Experiment gives unstrained InN (P63mc) a Debye temperature of 660 K (calorimetric, fit over narrow temperature range, heat capacity Debye fit). DFT-PBE gives rock-salt InN (Fm-3m) (on the lattice of HfN) a polycrystalline transverse sound velocity of 3.805 km/s and an elastic-constant Debye temperature T$_D$ of 557.0 K. DFT-r2SCAN predicts that GeSi$_3$ (Cmcm, No. 63) has a polycrystalline transverse sound velocity of 4.591 km/s and an elastic-constant Debye temperature T$_D$ of 550.0 K. PET-MAD-S 1.6 (machine-learned potential) gives GaAl$_2$BN$_4$ (P1, No. 1) (remark: doubtful: the cells may differ in a second way, such as a distortion that only some of them made, so their differences needn't come from the stated change) a polycrystalline transverse sound velocity of 5.410 km/s and an elastic-constant Debye temperature T$_D$ of 832.7 K. DFT (LDA) gives GaAlPSb (Pmm2, No. 25) a polycrystalline transverse sound velocity of 2.987 km/s and an elastic-constant Debye temperature T$_D$ of 344.0 K. When ZnSnAs2 (I-42d) is measured, the transverse speed of sound is 2.49 km/s. When ZnSnAs2 (chalcopyrite, I-42d) is measured, the Debye temperature is 271 K (calorimetric, 0 K value, low-temperature specific heat). DFT (LDA) gives ZnSnAs2 (R3m) a polycrystalline transverse sound velocity of 2.234 km/s and an elastic-constant Debye temperature T$_D$ of 254.7 K. SevenNet-l3i5 (machine-learned potential) gives the hafnium zirconium oxide Hf$_3$ZrO$_8$ (C2/c, No. 15) a polycrystalline transverse sound velocity of 2.122 km/s and an elastic-constant Debye temperature T$_D$ of 317.3 K. PET-MAD-S 1.6 (machine-learned potential) gives In$_2$TeS (Fdd2, No. 43) a polycrystalline transverse sound velocity of 1.660 km/s and an elastic-constant Debye temperature T$_D$ of 177.7 K. RPBE+U predicts that titanium orthosilicate (Cmmm, No. 65) has a polycrystalline transverse sound velocity of 5.865 km/s and an elastic-constant Debye temperature T$_D$ of 910.9 K. When VN (Fm-3m) is measured, the Debye temperature is 420 K (calorimetric). DFT-PBE gives rock-salt vanadium(III) nitride a polycrystalline transverse sound velocity of 5.115 km/s and an elastic-constant Debye temperature T$_D$ of 823.8 K. DFT-PBEsol gives the yttrium indium aluminum nitride YInAl$_2$N$_4$ (P2/m, No. 10) a polycrystalline transverse sound velocity of 4.537 km/s and an elastic-constant Debye temperature T$_D$ of 677.8 K. In the lab, RbNiF3 (P63/mmc) shows a Debye temperature of 325 K (single crystal, calorimetric, low temperature, lattice part after subtracting calculated spin-wave specific heat, ac calorimetry). RPBE predicts that cubic rubidium nickel trifluoride has a polycrystalline transverse sound velocity of 2.945 km/s and an elastic-constant Debye temperature T$_D$ of 397.6 K. DFT-PBEsol predicts that titanium monosilicide (Cmmm, No. 65) has a polycrystalline transverse sound velocity of 3.663 km/s and an elastic-constant Debye temperature T$_D$ of 505.3 K. PET-MAD-S 1.6 (machine-learned potential) predicts that SiSn (P6$_3$mc, No. 186) has a polycrystalline transverse sound velocity of 2.587 km/s and an elastic-constant Debye temperature T$_D$ of 284.9 K. DFT (LDA) gives Al4PAs3 (P3m1) a polycrystalline transverse sound velocity of 3.514 km/s and an elastic-constant Debye temperature T$_D$ of 417.1 K. DFT-PBEsol gives the Zr-W compound ZrW (Cmmm, No. 65) (fixed ZrTa cell) a polycrystalline transverse sound velocity of 1.821 km/s and an elastic-constant Debye temperature T$_D$ of 227.1 K. Experimentally, AlN (P63mc) has a transverse speed of sound of 6.27 km/s (ceramic, density 3.23 g/cm3). Experimentally, AlN (wurtzite, P63mc) has a Debye temperature of 1150 K. DFT-PBE gives aluminium nitride (P6$_3$/mmc, No. 194) a polycrystalline transverse sound velocity of 6.675 km/s and an elastic-constant Debye temperature T$_D$ of 1071 K. DFT-PBEsol predicts that the Fe-Co-Pt compound Fe$_6$CoPt (P4/mmm, No. 123) has a polycrystalline transverse sound velocity of 2.947 km/s and an elastic-constant Debye temperature T$_D$ of 431.7 K. DFT-PBEsol gives the gallium aluminum nitride Ga$_5$AlN$_6$ (R3, No. 146) a polycrystalline transverse sound velocity of 4.379 km/s and an elastic-constant Debye temperature T$_D$ of 647.3 K. DFT-PBEsol predicts that the Ir-Al compound IrAl$_3$ (Pm-3m, No. 221) has a polycrystalline transverse sound velocity of 2.885 km/s and an elastic-constant Debye temperature T$_D$ of 397.3 K. Experimentally, Si (cubic, Fd-3m) has a transverse speed of sound of 5.344 km/s (0 K). Experimentally, Si (diamond, Fd-3m) has a Debye temperature of 645 K (300 K). DFT-PBE predicts that open-framework elemental silicon (Si24) has a polycrystalline transverse sound velocity of 4.729 km/s and an elastic-constant Debye temperature T$_D$ of 556.9 K. DFT-PBEsol predicts that In$_2$AlN$_2$As (Imm2, No. 44) has a polycrystalline transverse sound velocity of 2.852 km/s and an elastic-constant Debye temperature T$_D$ of 368.3 K. GFN1-xTB (tight binding) predicts that GeSi$_{13}$ (R3, No. 146) has a polycrystalline transverse sound velocity of 4.421 km/s and an elastic-constant Debye temperature T$_D$ of 521.2 K. PET-OMat-S (machine-learned potential) predicts that Hg5S2Se2Te (C222) has a polycrystalline transverse sound velocity of 1.412 km/s and an elastic-constant Debye temperature T$_D$ of 151.3 K. DFT-PBEsol gives the lithium gold sulfide LiAuS$_2$ (Pnnm, No. 58) a polycrystalline transverse sound velocity of 1.340 km/s and an elastic-constant Debye temperature T$_D$ of 169.3 K. revPBE+D3(BJ) predicts that B$_3$P$_2$Sb (Imm2, No. 44) has a polycrystalline transverse sound velocity of 5.542 km/s and an elastic-constant Debye temperature T$_D$ of 770.4 K. DFT-PBEsol predicts that B$_3$PAsSb (P3m1, No. 156) has a polycrystalline transverse sound velocity of 4.770 km/s and an elastic-constant Debye temperature T$_D$ of 643.1 K. DFT-PBE gives the scandium indium nitride Sc$_4$InN$_5$ (C2/m, No. 12) a polycrystalline transverse sound velocity of 5.038 km/s and an elastic-constant Debye temperature T$_D$ of 729.1 K. DFT-PBEsol predicts that the In-Al-Bi compound InAlBi$_2$ (Amm2, No. 38) has a polycrystalline transverse sound velocity of 1.705 km/s and an elastic-constant Debye temperature T$_D$ of 188.3 K. As measured, TiO2 (P42/mnm) has a transverse speed of sound of 5.14 km/s (Voigt-Reuss-Hill average of measured elastic constants). As measured, TiO2 (phase not stated) has a Debye temperature of 760 K (limit as T approaches 0 K). GFN1-xTB (tight binding) gives anatase titanium(IV) oxide a polycrystalline transverse sound velocity of 3.079 km/s and an elastic-constant Debye temperature T$_D$ of 475.7 K. MACE-MPA-0 (machine-learned potential) gives the scandium bismuth oxide Sc$_3$BiO$_6$ (R-3, No. 148) (R3 atomic arrangement with 12% mixed pairs) a polycrystalline transverse sound velocity of 3.077 km/s and an elastic-constant Debye temperature T$_D$ of 435.6 K. RPBE gives the Mg-Y compound MgY (P-6m2, No. 187) a polycrystalline transverse sound velocity of 2.126 km/s and an elastic-constant Debye temperature T$_D$ of 228.6 K. In experiments on PbTiO3 (P4mm), the Debye temperature is 337 K (polycrystal, calorimetric, specific heat). DFT-PBE gives cubic perovskite lead(II) titanate (starting from the Pm-3m structure) a polycrystalline transverse sound velocity of 3.362 km/s and an elastic-constant Debye temperature T$_D$ of 480.3 K.